{"formula": "ScIrTe", "sg": "No. 216", "xc": "PBE", "volume [Å³/atom]": 21.2}
{"formula": "BeB2C2", "sg": "No. 57", "case": "no spin", "xc": "PBE", "volume [Å³/atom]": 7.9}
{"formula": "calcite-type AlBO3", "sg": "R-3c", "measured": "volume 7.91 Å³/atom (diffraction)", "xc": "PBEsol", "volume [Å³/atom]": 7.9}
{"formula": "CoAsTe", "sg": "No. 14", "xc": "PBEsol", "volume [Å³/atom]": 17.9}